Compound  Symmetry  System  Functional  Result  experiment
TaCsS₃  P6₃mc  biaxially strained by +1% in the (0001) plane  r²SCAN  lattice constant a 7.491 Å; lattice constant c 6.034 Å; density 4.644 g/cm³; mean distance to the nearest neighbour 2.601 Å; shortest distance from Cs to its first shell of neighbours 3.750 Å; longest distance from Cs to its first shell of neighbours 3.832 Å  -
Mn2CoPtNi12  I4/mmm  -  WC  net moment 0.96 μB/atom  -
C15 V₂Zr  -  -  LDA  volume 15.5 Å³/atom  volume 17.01 Å³/atom (diffraction)
Sr2NbTiO6  P4/mmm  -  MACE-MPA-0 (machine-learned potential)  volume 13.0 Å³/atom  -